Formula & Space group & Case & measured & Method & Remark & Result \\
\hline
AlYSi & Cmcm & neutral Al-on-Y antisite defect, 36 atoms per supercell & - & DFT (PBE) & - & DOS near E$_F$ (about ±0.4 eV) 0.350 states/eV per atom \\
VNbTa$_2$O$_{10}$ & Pm & N atom occupying an O lattice site (site 2 of 10), 10% N doping & - & PW91 & doubtful: the moment doesn't fit the electron count, so bands are partly filled on this k-mesh & net spin magnetization integrated over the cell 0.886 Bohr magnetons; max. atomic spin moment m$_s$ 0.244 Bohr magnetons \\
ZnMg$_5$S$_6$ & Cmmm & - & - & HSE06@PBE & - & computed largest gap near E$_F$ 2.416 eV; computed electronic gap between occupied and empty levels 2.416 eV \\
Si$_8$CGe$_7$ & Amm2 & - & - & MACE-MPA-0 (machine-learned potential) & - & ΔH$_f$ 0.14 eV atom⁻¹ \\
ordered W$_{0.5}$Mo$_{0.5}$Se$_2$ & Pmma & sheet, 1 layer thick & bulk W0.5Mo0.5Se2 (alloy, P63/mmc): smallest direct gap 1.56 eV (optical absorption at room temperature) & PBE0@PBE & - & computed smallest valence-to-conduction band gap at the same k-point 2.779 eV \\
ReMo$_2$ & Fmmm & - & - & DFT (PBEsol) & - & lattice parameter a 3.103 angstrom; lattice parameter b 4.410 angstrom; unit-cell edge length c 13.24 angstrom; ρ 13.87 g/cm³; nearest-neighbor distance averaged over all atoms 2.690 angstrom; smallest interatomic separation 2.690 angstrom \\
zinc-blende Si$_{0.5}$Ge$_{0.5}$(110) surface & - & 11.9 Å thick hydrogen-passivated film & - & DFT (PBEsol) & - & computed smallest valence-to-conduction band gap at the same k-point 0.918 eV \\
BiNbLi$_2$O$_6$ & R$\bar{3}$ & - & - & DFT (PBEsol) & - & average volume per atom 11.2 Å3/atom \\
Ge$_2$Al$_2$Se$_5$ & P$\bar{3}$m1 & sheet, N = 2 layers & - & rVV10 & - & energy of cleavage 0.35 J/m^2 \\
trigonal Te(0001) surface & - & 15.9 Å thin film & bulk Te (hexagonal, P3121): band gap 0.33 eV & r2SCAN+D4 & - & computed band-gap energy 0.00 eV \\
TaTiSiGe(010) surface & Cm & 3.6 Å thin film & - & optB86b-vdW & doubtful: it includes the strain energy of another functional's geometry & E$_{surf}$ 1.98 J/m^2 \\
Pb$_3$STe$_2$(100) surface & I4/mmm & 4.5 Å thin film & - & r2SCAN meta-GGA & - & ionisation energy 4.89 eV \\
MgZnO2 & R-3m & (10-10) surface, 4.3 Å film & - & r2SCAN meta-GGA & - & nearest-neighbor distance averaged over all atoms 1.892 angstrom; extent of the slab's atomic coordinates along the surface normal 4.482 angstrom; smallest interatomic separation 1.767 angstrom \\
L12 Pd$_3$La & - & - & a = 4.234 Å (diffraction) & DFT (PBEsol) & - & lattice parameter a 4.155 angstrom; ρ 10.60 g/cm³; nearest-neighbor distance averaged over all atoms 2.938 angstrom; smallest interatomic separation 2.938 angstrom \\
ordered InAs$_{0.5}$P$_{0.5}$ & P$\bar{4}$m2 & - & - & r2SCANh & doubtful: it includes the strain energy of another functional's geometry & formation energy referenced to the F$\bar{4}$3m phases of InP and InAs 5.895 meV/atom \\
MgCd5Te5Se & Cm & - & - & DFT (PBE) & - & electron effective mass 0.08 m0 \\
ordered AlAs$_{0.2}$Sb$_{0.8}$ & R3m & - & - & PET-OMat-S (machine-learned potential) & without LO-TO splitting & maximum zone-center phonon frequency (no LO-TO splitting) 347 cm-1 \\
HgCdSSe & Pmm2 & neutral Se-on-Hg antisite defect, 32 atoms per supercell, pure elements as reference & - & r2SCAN meta-GGA & doubtful: it includes the strain energy of another functional's geometry & E$_{form}$ 2.00 eV \\
Ti$_2$CN(11$\bar{2}$0) surface & R$\bar{3}$m & 6.0 Å thin film & - & DFT-LDA & doubtful: it includes the strain energy of another functional's geometry & E$_{surf}$ 3.81 J/m^2 \\
BaS2 & Cmcm & (001) surface, 6.0 Å film & - & PBE+D3(BJ) & - & E$_{surf}$ 0.48 J/m^2 \\
CuCoSi$_2$(100) surface & Pmn2$_1$ & 12.0 Å thin film & - & DFT (PBE) & - & DOS near E$_F$ (about ±0.2 eV) 0.471 states/eV per atom \\
AgMgSb(110) surface & F$\bar{4}$3m & 4.6 Å thin film & - & DFT (PBEsol) & - & nearest-neighbor distance averaged over all atoms 2.690 angstrom; extent of the slab's atomic coordinates along the surface normal 2.387 angstrom; smallest interatomic separation 2.645 angstrom \\
Cd$_3$MgSe$_2$TeS & Pm & - & - & DFT (PBEsol) & - & average volume per atom 28.1 Å3/atom \\
GaInPt & F$\bar{4}$3m & Ag atom occupying an In lattice site, 1/8 substitution & - & DFT (PBEsol) & - & substitutional energy 0.89 eV \\
Co$_4$Ti$_4$SbAs$_3$ & P$\bar{4}$3m & Nb atom occupying a Ti lattice site (site 1 of 2), 1/8 substitution & - & r2SCAN meta-GGA & - & lattice parameter a 5.658 angstrom; average distance from the dopant site to its 4 nearest neighbors 2.458 angstrom; ΔV$_{atom}$/V$_{atom}$ 0.770 % \\
Hf4ZrN5 & I4/m & neutral N vacancy (next to 4 Hf and 2 Zr), 30-atom cell & - & r2SCAN+rVV10 & - & DOS near E$_F$ (about ±0.4 eV) 0.314 states/eV per atom \\
AuPtTi$_2$ & P4/mmm & - & - & DFT (PBE) & - & DOS near E$_F$ (about ±0.2 eV) 1.217 states/eV per atom \\
PbSn4Se5 & I4/mmm & (100) surface, 8.5 Å film & - & DFT (PBEsol) & - & ionisation energy 4.52 eV \\
ZrO$_2$(100) surface & P4$_2$/nmc & 7.2 Å thin film & - & HSE06@PBE & - & ionisation energy 7.21 eV \\
Cr$_3$B$_4$ & Immm & - & formation enthalpy -281.2 kJ/mol (orthorhombic, 298 K) & DFT-LDA & doubtful: it includes the strain energy of another functional's geometry & ΔH$_f$ -0.51 eV atom⁻¹ \\
YAlO3 & R-3c & (11-20) surface, 7.9 Å film & - & DFT (PBEsol) & - & ionisation energy 6.50 eV \\
HfSn3Te4S4 & - & sheet & - & PET-MAD-S 1.6 (machine-learned potential) & - & enthalpy of mixing from the two-dimensional end members HfSn$_3$S$_8$ and HfSn$_3$Te$_8$ of the same structure type 5.257 meV/atom \\